DFT results

With DFT-PBE, we obtain for ordered Ge₀.₂₅Si₀.₇₅ in P4̄m2 (biaxially strained by -3% in the (100) plane) (remark: doubtful: the gap is so narrow that the bands may be crossed or inverted) a calculated smallest direct gap of 0.090 eV. With DFT-PBEsol, we obtain for CdMgTe2 in P3m1 (-0.8% biaxial strain in the (0001) plane) a volume of 33.5 Å³ per atom. With MEAM (force field), we obtain for MnFeNi6 in Fm-3m a shear modulus (Hill average) of 75.19 GPa, a Young's modulus (Hill average) of 197.8 GPa, an elastic constant C11 of 243.1 GPa, an elastic constant C12 of 145.9 GPa, an elastic constant C44 of 100.7 GPa and a Poisson's ratio (Hill average) of 0.315. Calculations on lithium nickel chloride (Li₆NiCl₈) in Fm3̄m with DFT-PBE yield a density of 2.351 g/cm³, a mean distance to the nearest neighbour of 2.501 Å, a lattice constant a of 10.27 Å and a mean distance from the Ni site to its 6 nearest neighbours of 2.423 Å. In the lab, it shows a = 10.235 Å (powder, X-ray diffraction).